DFT results

Na3Sr3AsSb2 in P-62m
functional: GGA-PBEsol
lowest zone-center optical phonon frequency (negative if imaginary): 84.16 cm^-1

InGdPtGe2 in I-4m2
functional: GGA-PBEsol
lowest zone-center optical phonon frequency (negative if imaginary): 46.65 cm^-1

Ga2Al2PSb3 in Pmm2
functional: r²SCAN
lowest zone-center optical phonon frequency (negative if imaginary): 59.23 cm^-1
mean phonon thermal conductivity κ_ph at a temperature of 300 K: 20.51 W/(m K)
direction-averaged lattice contribution to the thermal conductivity at 300 K with every element isotopically pure: 20.96 W/(m K)

hexagonal GaP
functional: r²SCAN
lowest zone-center optical phonon frequency (negative if imaginary): 86.99 cm^-1
mean phonon thermal conductivity κ_ph at a temperature of 300 K: 116.7 W/(m K)
lattice thermal conductivity perpendicular to the c axis at 300 K: 118.7 W/(m K)
direction-averaged lattice contribution to the thermal conductivity at 300 K with every element isotopically pure: 129.1 W/(m K)
lab value: GaP (F-43m): thermal conductivity = 77 W/(m K) (300 K, handbook value), thermal conductivity = 110 W/(m K) (300 K)